formula  space group  case  theory  remark  calculated E_g [eV]  experiment
ZnHfO3  No. 161  -  GW (G0W0@PBEsol)  -  5.16  -
AlGa2As3  No. 119  -  PBE+D3  -  0.71  -
(100)-oriented BaZrGe2 surface  No. 31  7.8 Å thick film  PBE  -  0.00  -
(11-20)-oriented MgZn4Te5 surface  No. 160  6.6 Å thick film  PBE  -  1.81  -
BN  P-6m2  -  LDA  -  4.20  optical gap 6.04 eV (deep-UV cryogenic micro-photoluminescence of the exciton)
(001)-oriented monoclinic ZnWO4 surface  -  5.0 Å thick film  PBE  -  3.91  -
(11-20)-oriented AuCuSnBi surface  No. 156  8.9 Å thick film  r²SCAN  -  0.00  -
WMoTe4  No. 12  two-dimensional (2D) nanosheet, layer count 1  HSE06@PBE  -  1.62  -
(100)-oriented D0a TaNi3 surface  -  4.2 Å thick film  optB88-vdW  -  0.00  -
NiHfO3  No. 148  -  r²SCAN0  -  6.57  -
Ga6AlInN8  No. 8  -  r²SCAN  -  1.88  -
VNbO5  No. 1  -  HSE03  -  2.91  -
Hf2Ni2Al  P4/mbm  (100) surface, 3.5 Å film  LDA  -  0.00  -
(0001)-oriented rhombohedral In2O3 surface  -  9.8 Å thick film  PBE0@PBE  -  3.35  bulk In2O3 (corundum type, R-3c): band gap 3.0 eV (approximate)
ScSbSeTe2  R3m  sheet, 1 layer  LDA  -  1.09  -
CdO  F-43m  (110) surface, 10.8 Å film  HSE06+D3(BJ)  -  1.50  bulk CdO (Fm-3m): optical gap 2.3 eV (direct)
(010)-oriented HfZrO4 surface  No. 59  3.6 Å thick film  PBEsol  -  3.62  -
TiPt3  -  (111) film, about 9 Å thick  PBEsol  -  0.00  -
GaAlS3  No. 161  -  PBEsol+D3(BJ)  -  1.59  -
ZrSnS2Se2  Pm  -  r²SCAN+rVV10  -  0.00  -
LiGeTaO5  Pnma  -  PBE0  -  6.28  -
(100)-oriented NbWCr2N2 surface  No. 129  7.5 Å thick film  r²SCAN  doubtful  0.00  -
Mg3Si2GeN3P3  No. 157  -  r²SCAN  -  1.97  -
GeSb2Se4  R3m  -  optB88-vdW  -  0.40  -
3C-SiC  -  -  HSE06@PBE  -  2.26  band gap 2.3 eV (3C, indirect)
Bi2Sb2Te5Se  No. 8  two-dimensional (2D) nanosheet, 2-layer-thick film  PBE+D3(BJ)  -  0.43  -
SrSbBr  No. 43  -  PBEsol  doubtful: the gap is so narrow that the bands may be crossed or inverted  0.09  -
(110)-oriented Nb surface  -  9.4 Å thick film  WC  -  0.00  bulk Nb (Im-3m): band gap 0 eV (a metal, no gap)
Pd2Au  Cmcm  -  WC  -  0.00  -
(100)-oriented BiSi2NbO8 surface  No. 119  6.9 Å thick film  PBE0@PBE  -  4.46  -
C  No. 69  two-dimensional (2D) nanosheet, 4-layer-thick film  PBE  -  0.00  C (graphene, P6/mmm): band gap 0.26 eV (film, epitaxial monolayer on SiC, substrate-induced gap)
MoS2  -  two-dimensional (2D) nanosheet  PBE  -  1.67  -